SevenNet-0 (machine-learned potential) run on NbW3 (Immm), at 4 GPa (remark: without LO-TO splitting) finished: highest zone-center phonon frequency = 192 cm⁻¹
PET-MAD-S 1.6 (machine-learned potential) run on IrPTe (Pca21) (remark: without LO-TO splitting) finished: highest zone-center phonon frequency = 379 cm⁻¹
HSE06 hybrid DFT run on PbSe3TeZn3 (Pmm2) (remark: without LO-TO splitting) finished: highest zone-center phonon frequency = 212 cm⁻¹
r2SCAN meta-GGA run on NOP (Cc) (remark: without LO-TO splitting) finished: highest zone-center phonon frequency = 1320 cm⁻¹
PET-OMAD-S (machine-learned potential) run on BiSTe (C2/m), [010] axis strained uniaxially by +1.2% (remark: without LO-TO splitting) finished: highest zone-center phonon frequency = 209 cm⁻¹
DFT (PBEsol) run on AgBa2P (R3m) (remark: without LO-TO splitting) finished: highest zone-center phonon frequency = 201 cm⁻¹
HSE06 hybrid DFT run on ordered In0.4Al0.6As0.4Sb0.6 (R3m), under biaxial strain of -3% in the (0001) plane (remark: without LO-TO splitting) finished: highest zone-center phonon frequency = 373 cm⁻¹
PET-OMAD-S (machine-learned potential) run on AgLaSi (I41md) (remark: without LO-TO splitting) finished: highest zone-center phonon frequency = 295 cm⁻¹
PET-OMat-S (machine-learned potential) run on CaB2GeO6 (R-3) (remark: without LO-TO splitting) finished: highest zone-center phonon frequency = 1200 cm⁻¹
PET-OMat-S (machine-learned potential) run on Cs3SeTaTe3 (R3m) (remark: without LO-TO splitting) finished: highest zone-center phonon frequency = 274 cm⁻¹
r2SCAN meta-GGA run on BaO3Zr (I4/mcm), under biaxial strain of +3% in the (001) plane (remark: without LO-TO splitting) finished: highest zone-center phonon frequency = 507 cm⁻¹ [experiment: unstrained BaO3Zr (cubic perovskite, Pm-3m): highest zone-centre phonon 516 cm⁻¹ (single crystal, infrared reflectivity with Kramers-Kronig analysis)]
DFT (PBEsol) run on Hg4PbSe5 (Imm2) (remark: without LO-TO splitting) finished: highest zone-center phonon frequency = 171 cm⁻¹
DFT (PBEsol) run on Mg2V2O7 (P-1), +0.8% uniaxial strain along [100] (remark: without LO-TO splitting) finished: highest zone-center phonon frequency = 1019 cm⁻¹
MEAM (force field) run on MnNi (Cmmm) (remark: without LO-TO splitting) finished: highest zone-center phonon frequency = 274 cm⁻¹
r2SCAN+rVV10 run on ScGeSbSe4 (R3m) (remark: without LO-TO splitting) finished: highest zone-center phonon frequency = 281 cm⁻¹
DFT (PBEsol) run on SrCu2O2 (I41/amd), +0.5% biaxial strain in the (001) plane (remark: without LO-TO splitting) finished: highest zone-center phonon frequency = 612 cm⁻¹
DFT (PBEsol) run on NY2 (R-3m), at the lattice parameters of In2N (remark: without LO-TO splitting) finished: highest zone-center phonon frequency = 459 cm⁻¹
DFT (PBEsol) run on Se2TeZn3 (I-4m2) (remark: without LO-TO splitting) finished: highest zone-center phonon frequency = 218 cm⁻¹
PET-OMat-S (machine-learned potential) run on GaLaNi2 (P63/mmc) (remark: without LO-TO splitting) finished: highest zone-center phonon frequency = 234 cm⁻¹
MACE-MPA-0 (machine-learned potential) run on Co2Ge2Y (I4/mmm), under biaxial strain of +3% in the (001) plane (remark: without LO-TO splitting) finished: highest zone-center phonon frequency = 264 cm⁻¹
r2SCAN+D3(BJ) run on HfTe2 (P63mc), under 1.5 GPa pressure (remark: without LO-TO splitting) finished: highest zone-center phonon frequency = 193 cm⁻¹
HISS run on TiPtHg (P4/nmm) (remark: without LO-TO splitting) finished: highest zone-center phonon frequency = 272 cm⁻¹
PET-OMAD-S (machine-learned potential) run on ordered Rb0.5Li0.5GaS2 (I-4), under biaxial strain of +1% in the (100) plane (remark: without LO-TO splitting) finished: highest zone-center phonon frequency = 355 cm⁻¹
DFT (PBEsol) run on HfV2C3 (P-3m1) (remark: without LO-TO splitting) finished: highest zone-center phonon frequency = 679 cm⁻¹